Crystal, Symmetry, Case, Theory, Result, lab value
AlCaSiH, P3m1, -, GGA-PBE, density 2.28 g/cm³; energy above competing phases 5 meV/atom; cohesive energy 3.44 eV/atom, -
RuLaSi3, I4mm, -, GGA-PBE, density 5.90 g/cm³; energy above competing phases -17 meV/atom; cohesive energy 5.64 eV/atom; states at Fermi level 0.39 per eV per atom, -
LaLi7Ge2, R-3m, -, r²SCAN+rVV10, density 2.82 g/cm³; energy above competing phases 35 meV/atom; cohesive energy 2.74 eV/atom; states at Fermi level 0.30 per eV per atom, -
strontium oxide (SrO), P3m1, -, r²SCAN, density 4.50 g/cm³; energy above competing phases 159 meV/atom; cohesive energy 5.13 eV/atom, "SrO (Fm-3m): cohesive energy = 5.18 eV per atom (with the zero-point motion left in, extrapolated to 0 K, from enthalpies of formation and atomisation); SrO (cubic, Fm-3m): density = 4.99 g/cm³ (single crystal, 300 K)"
LaPI6, R3, spin-paired calculation, r²SCAN+rVV10, density 4.73 g/cm³; cohesive energy 2.89 eV/atom, -
CaHSI, P63mc, -, r²SCAN+rVV10, density 3.08 g/cm³; energy above competing phases 15 meV/atom; cohesive energy 3.63 eV/atom, -
EuBa6Te7, R-3, -, GGA-PBE, density 5.18 g/cm³; energy above competing phases 11 meV/atom; cohesive energy 3.94 eV/atom, -
RbCs3OBr2, Immm, -, r²SCAN+rVV10, density 3.95 g/cm³; energy above competing phases 36 meV/atom; cohesive energy 2.94 eV/atom, -
Sc3CNF2, P21/m, -, r²SCAN+rVV10, density 3.91 g/cm³; energy above competing phases 19 meV/atom; cohesive energy 6.42 eV/atom, -
NiSnO2(OH)2, P21, -, LDA, density 6.08 g/cm³, -
Pt2ScEr, Fm-3m, -, GGA-PBE, density 12.86 g/cm³; energy above competing phases 53 meV/atom; states at Fermi level 0.57 per eV per atom, -
W2HfB6, P63/mmc, -, r²SCAN, density 12.04 g/cm³; energy above competing phases 42 meV/atom; cohesive energy 7.16 eV/atom; states at Fermi level 0.27 per eV per atom, -